Compound & Space group & Case & Functional & Remark & Result & measured \\
\hline
tetragonal CrCu₈ & I4/mmm, no. 139 & - & AM05 & - & density of states within about 0.2 eV of the Fermi level 0.401 states/eV per atom; spin polarisation near the Fermi level -2.02 %; largest spin moment on one atom 3.230 μB & - \\
orthorhombic VCu₂ & Immm, no. 71 & - & r2SCAN meta-GGA & - & volume 12.0 Å³/atom & - \\
tetragonal VIrGa & I4mm, no. 107 & - & TM & - & volume 13.7 Å³/atom & - \\
MnN & I4/mmm & - & DFT-LDA & - & net moment 0.00 μB/atom & - \\
Li2CdGeSe2Te2 & Fmm2 & - & r2SCAN meta-GGA & doubtful: two programs disagree under PBEsol & lattice constant c 12.08 Å; mean distance from the Li site to its 4 nearest neighbours 2.627 Å & - \\
monoclinic Na₂Li₄AcScP₄ & C2/m, no. 12 & - & HSEsol & doubtful & mean electron mass 0.50 m_e & - \\
cubic V₂MoFe & Fm3̄m, no. 225 & - & HSEsol & - & calculated band gap 0.00 eV & - \\
CdSnO3 & R-3c & - & r2SCAN meta-GGA & - & density 7.532 g/cm³; mean distance to the nearest neighbour 2.086 Å; lattice constant a 5.554 Å; lattice constant c 13.82 Å; shortest distance from Sn to another atom 2.063 Å & CdSnO3 (perovskite type, Pnma): density 7.615 g/cm³ (X-ray cell volume) \\
cubic HfZrMo₄ & F4̄3m, no. 216 & - & DFT-LDA & - & energy of formation -0.14 eV/atom & - \\
tetragonal AcAgOTe & P4/nmm, no. 129 & - & HSE06 hybrid DFT & without LO-TO splitting & top optical phonon 400 cm-1 & - \\
tetragonal LaZn₅P & P4/mmm, no. 123 & in the unit cell of LaPd₅P & optB88-vdW & - & calculated band gap 0.00 eV & - \\
tetragonal Hf₂WNi & P4/mmm, no. 123 & in the unit cell of Ti₂WNi & HSEsol & - & lowest optical phonon at the zone centre (negative if imaginary) 106.7 cm⁻¹ & - \\
Ni5PTe2 & I4/mmm & - & vdW-DF-cx & - & density of states within about 0.2 eV of the Fermi level 0.622 states/eV per atom & - \\
hexagonal MnGa₂Sn₆ & P6̄2m, no. 189 & - & MACE-MPA-0 (machine-learned potential) & not the ground state & volume 23.9 Å³/atom & - \\
FeCuB2 & Imm2 & - & DFT (PBEsol) & - & density of states within about 0.2 eV of the Fermi level 0.468 states/eV per atom; mean Fermi velocity 3.667 10⁵ m/s; shear modulus (Hill average) 57.87 GPa; Young's modulus (Hill average) 159.3 GPa; Poisson's ratio (Hill average) 0.376; longitudinal speed of sound in a polycrystal 6.652 km/s & - \\
α-germanium nitride & - & +1.2% (112̄0) biaxial strain & DFT (PBEsol) & doubtful: the cell isn't fully relaxed; without LO-TO splitting & top optical phonon 860 cm-1 & unstrained Ge3N4 (Fd-3m): highest zone-centre phonon 854 cm⁻¹ (polycrystal, Raman) \\
TiZrBi & I4/mmm & - & WC & - & volume 22.0 Å³/atom & - \\
monoclinic NiPt₃Al & Cm, no. 8 & - & DFT (PBEsol) & - & density of states within about 0.4 eV of the Fermi level 0.995 states/eV per atom; highest zone-centre vibration of the computed cell 307.5 cm⁻¹; energy of mixing from Ni4Al and Pt4Al in the I4/m structure -48.36 meV/atom & - \\
tetragonal In₂CS & I4̄2d, no. 122 & - & OFR2 & - & calculated smallest direct gap 0.646 eV & - \\
Cu3Au-type VPt₃ & - & [001] axis strained uniaxially by +3% & WC & - & net moment 0.32 μB/atom & unstrained VPt3 (Pm-3m): saturation moment per atom 0.025 μB (4.2 K, high-field magnetization to 150 kOe) \\
trigonal TaMo₃Se₇Te & P3m1, no. 156 & under 4.5 GPa pressure & HSE06+D3(BJ) & - & volume 18.6 Å³/atom & - \\
Cd3SnS2Se2 & Cmmm & - & r2SCAN+SOC & - & density of states within about 0.2 eV of the Fermi level 0.118 states/eV per atom & - \\
Ta2NbCN2 & Ama2 & on the lattice of Ta2VCN2 & r2SCAN+rVV10 & - & calculated band gap 0.00 eV & - \\
Rb5KO2Te & P4/mmm & - & r2SCAN meta-GGA & - & volume 38.3 Å³/atom & - \\